First-principles data

SrLaScO4 (No. 107)
functional: PBEsol
mean electron mass: 0.71 m_e

Ba5SrLa2Zn8 (I4/mmm)
functional: HSE12
calculated band gap: 0.00 eV

TiC (P-6m2)
functional: PET-OMat-S (machine-learned potential)
volume: 10.8 Å³/atom
experiment: TiC (Fm-3m): volume = 10.13 Å³/atom (diffraction)

InCrO2 (C2/m)
functional: r2SCAN
remark: doubtful: it includes the strain energy of another functional's geometry
energy of formation: -1.88 eV/atom

Sn2PtTe6 (No. 164)
functional: rev-vdW-DF2
energy of formation: -0.21 eV/atom

RuFeIr6 (No. 123)
functional: PET-OMat-S (machine-learned potential)
energy of formation: -0.05 eV/atom

La2Sc4As2S (No. 8)
functional: r2SCAN+D3(BJ)
density of states within about 0.2 eV of the Fermi level: 0.835 states/eV per atom

Ba6SbP5 (No. 157)
functional: PBEsol
mean electron mass: 0.34 m_e

Sc2Pd4ZnIn (No. 5)
functional: PBEsol
energy of formation: -0.81 eV/atom

TiCoNi2Al4 (No. 123)
functional: PET-OMat-S (machine-learned potential)
bulk modulus: 142 GPa

Cu2SnS3 (dicopper tin trisulfide) (No. 164)
functional: LDA
density of states within about 0.2 eV of the Fermi level: 0.539 states/eV per atom

Zr4Ti3Al5V4 (I4mm), on the lattice of Zr4Ti3Mn5V4
functional: TM
calculated band gap: 0.00 eV

SrAuO2 (No. 123)
functional: SevenNet-l3i5 (machine-learned potential)
elastic constant C44: 21.65 GPa
Poisson's ratio (Hill average): 0.317
longitudinal speed of sound in a polycrystal: 4.382 km/s
transverse speed of sound in a polycrystal: 2.270 km/s
elastic Debye temperature: 301.2 K

Zr2MnNi2 (Immm)
functional: MACE-MPA-0 (machine-learned potential)
bulk modulus: 134 GPa

AgAlTe2 (Amm2)
functional: LAK
calculated band gap: 0.00 eV
experiment: AgAlTe2 (chalcopyrite, I-42d): band gap = 2.2 eV

MnF3 (Pm-3m), spins alternating (111) planes
functional: RPA@r2SCAN
remark: doubtful: it includes the strain energy of another functional's geometry
energy relative to the ferromagnetic start: 156.3 meV per Mn atom